compound; symmetry; system; method; result; observed
ZnMgGe3O8; Cm; V_Ge[0] (site 1 of 2), simulation box of 26 atoms; HSE; "theoretical widest gap near the Fermi level 2.682 eV; theoretical gap between filled and empty levels 1.388 eV; net spin moment of the cell 4 μB; largest spin moment on one atom 0.662 μB"; -
HgZn2SeTe2; Pm; neutral H interstitial, 24-atom cell; HSE; "theoretical widest gap near the Fermi level 0.727 eV; theoretical gap between filled and empty levels 0.000 eV"; -
Ga4ZnGeN6; Cm; B_Ga (site 1 of 2), site fraction 1/12; DD-r²SCANH; "theoretical widest gap near the Fermi level 3.095 eV; theoretical gap between filled and empty levels 3.095 eV"; -
PtS; P42/mmc; In substituting for Pt, 1 in 16; r²SCAN; "theoretical widest gap near the Fermi level 0.317 eV; theoretical gap between filled and empty levels 0.000 eV"; PtS (tetragonal, B17, P42/mmc): band gap 0.64 eV (polycrystal, thermal gap, p-type)
Ca3Al2P4; C2/c; Ge substituting for P (6-fold site), 1 in 16; DD-RSH-CAM; "theoretical widest gap near the Fermi level 0.875 eV; theoretical gap between filled and empty levels 0.754 eV; net spin moment of the cell 1 μB; largest spin moment on one atom 0.253 μB"; -
Al5Sb3Te3; Pmm2; neutral Te-on-Sb antisite (site 2 of 2), 44-atom cell; r²SCAN; "theoretical widest gap near the Fermi level 1.118 eV; theoretical gap between filled and empty levels 0.000 eV"; -
Ba2OFAt; C2/m; neutral Ba vacancy (5-fold site), 30-atom cell; DD-r²SCANH; "theoretical widest gap near the Fermi level 2.428 eV; theoretical gap between filled and empty levels 1.949 eV; net spin moment of the cell 2 μB; largest spin moment on one atom 0.913 μB"; -
magnesium boron nitride; P63/mmc; Mn_B, site fraction 1/6; r²SCAN; "theoretical widest gap near the Fermi level 0.796 eV; theoretical gap between filled and empty levels 0.796 eV"; -
beta-aluminum titanate; -; -; vdW-DF2; "theoretical widest gap near the Fermi level 3.008 eV; theoretical gap between filled and empty levels 3.008 eV"; -
Sn4Cu3CaO12; Im-3; Se_O, site fraction 1/24; HSE; "theoretical widest gap near the Fermi level 2.171 eV; theoretical gap between filled and empty levels 2.171 eV; net spin moment of the cell 6 μB; largest spin moment on one atom 0.762 μB"; -
Co3RhSb12; R-3; -; B3PW91; "theoretical widest gap near the Fermi level 0.629 eV; theoretical gap between filled and empty levels 0.629 eV"; -
tetragonal lanthanum vanadate; -; -; EV93; "theoretical widest gap near the Fermi level 3.266 eV; theoretical gap between filled and empty levels 3.266 eV"; LaVO4 (monoclinic monazite, P21/c): band gap 3.5 eV (powder)